Simulation summary

GaTaO4 (Pnc2) / HSE12 / calculated energy band gap: 5.55 eV; vs experiment: GaTaO4 (P2/c): band gap 4.61 eV (powder, diffuse reflectance)
SiSSe (P21/c, monoclinic), uniaxial strain ε = -2% along [001] / HSE06+D3 / lattice parameter along the a axis: 6.581 Å / unit cell dimension b: 8.024 Å / length of lattice vector c: 6.067 Å / density ρ: 2.971 g/cm^3 / mean nearest-neighbor separation: 2.174 Å / shortest center-to-vertex distance in the S coordination polyhedron: 2.130 Å; vs experiment: unstrained SiSSe (phase not stated): density 2.63 g/cm³ (orthorhombic, shock-synthesised)
intermetallic Mn2Ag3 (I4/mmm, tetragonal) / MACE-MPA-0 (machine-learned potential) (remark: not the ground state) / elastic stiffness coefficient c44: 61.33 GPa / ν (Hill average): 0.388
ordered Ge2.5Si1.5C3 (Cm, monoclinic), -2% (001) biaxial strain / DFT-PBEsol / density of electronic states g(E) within roughly 0.4 eV on either side of the Fermi level: 0.113 states/eV per atom / mean in-plane normal stress in the tension-positive convention: -6.240 GPa
RbReF6 (Fm-3m) / SevenNet-0 (machine-learned potential) / G_Hill: 2.70 GPa / Young's modulus (Voigt–Reuss–Hill average): 7.57 GPa / elastic stiffness coefficient c11: 27.17 GPa / elastic stiffness coefficient c12: 6.14 GPa / elastic stiffness coefficient c44: 0.54 GPa / ν (Hill average): 0.404
hafnium tantalum titanium silicide Hf3Ta4TiSi4 (Amm2, orthorhombic), -2% (001) biaxial strain / DFT (r2SCAN) / calculated energy band gap: 0.00 eV
intermetallic Ta3VMn4Co8 (Pm-3m, cubic) / AM05 / magnetic moment: 1.43 μ_B/atom
magnesium mercury zinc sulfide MgHgZn3S5 (Imm2, orthorhombic) / WC / electron band mass: 0.16 m_0
magnesium nitride Mg3N2 (P-3m1, trigonal), +1.5% (11-20) biaxial strain / hybrid DFT (HSE06) / lattice parameter along the a axis: 3.442 Å / length of lattice vector c: 5.729 Å / density ρ: 2.887 g/cm^3 / mean nearest-neighbor separation: 2.122 Å / shortest center-to-vertex distance in the Mg coordination polyhedron: 2.051 Å / maximum distance from Mg to its first-shell neighbors: 2.460 Å; vs experiment: unstrained Mg3N2 (body-centred cubic, Ia-3): density 2.71 g/cm³
PuRh2Si2 (I4/mmm), +1% biaxial strain in the (100) plane / DFT-PBEsol (remark: not the ground state) / volume per atom: 16.2 Å3/atom
zirconium titanium molybdenum nitride ZrTiMoN3 (I4mm, tetragonal) / SCAN / density of electronic states g(E) within roughly 0.2 eV on either side of the Fermi level: 0.461 states/eV per atom
intermetallic TiFe2In (P4/mmm, tetragonal), AFM ↑↑↓↓ / DFT (r2SCAN) (remark: doubtful) / volume per atom: 15.3 Å3/atom
intermetallic TiRuNi3In3 (Amm2, orthorhombic) / DFT-PBEsol / density ρ: 9.369 g/cm^3 / mean nearest-neighbor separation: 2.589 Å / lattice parameter along the a axis: 4.324 Å / unit cell dimension b: 8.953 Å / length of lattice vector c: 6.131 Å / average distance from the In site to its 14 nearest neighbors: 2.868 Å
TiMo2SnS8 (P2/m), at 4 GPa / hybrid DFT (HSE06) / density of electronic states g(E) within roughly 0.4 eV on either side of the Fermi level: 0.176 states/eV per atom
tantalum niobium nitride TaNbN (Cm, monoclinic), +0.75% (001) biaxial strain / DFT-PBEsol / volume per atom: 13.3 Å3/atom
vanadium molybdenum carbide V3MoC4 (I4/mmm, tetragonal) / PET-MAD-S 1.6 (machine-learned potential) / volume per atom: 9.4 Å3/atom